First-principles data

r²SCAN gives SrIr4Si3 (strontium iridium silicide) (P4/mmm, #123) a field gradient Vzz (Sr) of -7.17 ×10²¹ V/m², a field gradient's asymmetry (Sr) of 0.00, a quadrupole coupling size (Sr) of 52.9 MHz and a highest NQR line (Sr) of 8.81 MHz. HSE06 gives C9H7FN2O (P2_12_12_1, #19) a calculated band gap of 4.15 eV. r²SCAN gives Pr2CuO4 (Cmce) (remark: 4f levels left out; 4f moments left out) a calculated least direct gap slope with log volume of -0.56 eV, a log moment slope with log volume of 0.41 and a hydrostatic bulk modulus of 138 GPa. In experiments on Pr2CuO4 (I4/mmm), the bulk modulus is 160 GPa (powder, 300 K, X-ray diffraction under pressure). r²SCAN gives Hf3Zr2TaN6 (hafnium zirconium tantalum nitride) (C2/m, #12) a plasma frequency of 6.95 eV, a rms Fermi velocity of 8.18 ×10⁵ m/s, a resistivity times mean free path of 8.83 ×10⁻¹⁶ Ω m², a lowest plasma frequency of 6.32 eV, a highest plasma frequency of 7.30 eV and a resistivity times mean free path along best axis of 8.07 ×10⁻¹⁶ Ω m². r²SCAN predicts that intermetallic ScMgPtZn (F-43m, #216) has a permittivity at 633 nm (ε1) of -6.2 and a permittivity at 633 nm (ε2) of 5.6. r²SCAN shifted to the HSE06 gap gives Cs3Pb2PaO6 (cesium lead protactinium oxide) (P-3m1, #164) a refractive index at long wavelengths of 2.03, an electronic permittivity of 4.13, a refractive index at 589 nm of 2.11, a birefringence at long wavelengths of 0.044, a birefringence at 589 nm of 0.056 and a Abbe number of 17. r²SCAN predicts that K2Zn3AlF12 (potassium zinc aluminum fluoride) (R-3m, #166) has a net magnetic moment of 0.05 μB per atom. r²SCAN+rVV10 gives BiIn3Te4 (bismuth indium telluride) (Immm, #71) a resistivity times mean free path along worst axis of 16.5 ×10⁻¹⁶ Ω m². r²SCAN gives intermetallic ZrNiAl (P-62c, #190) an elastic constant (C11) of 245 GPa, an elastic constant (C12) of 74.3 GPa, an elastic constant (C13) of 126 GPa, an elastic constant (C33) of 191 GPa and an elastic constant (C44) of 104 GPa. r²SCAN predicts that La2Rh5ZnB2 (lanthanum rhodium zinc boride) (P4/mbm, #127) has a colour CIELAB (L*) of 74, a colour CIELAB (a*) of 2, a colour CIELAB (b*) of 3 and a colour CIELAB (C*) of 4. r²SCAN predicts that NaNpPd2P2 (sodium neptunium palladium phosphide) (P-3m1, #164) has a states at the Fermi level per eV per atom of its element (Np 6d) of 0.21, a states at the Fermi level per eV per atom of its element (Np 5f) of 0.71, a states at the Fermi level per eV per atom of its element (Pd 4d) of 0.25 and a states at the Fermi level per eV per atom of its element (P 3p) of 0.37. r²SCAN gives Pd2Au5Zn5 (C2/m) a colour CIELAB (L*) of 89, a colour CIELAB (a*) of 1, a colour CIELAB (b*) of 19 and a colour CIELAB (C*) of 19.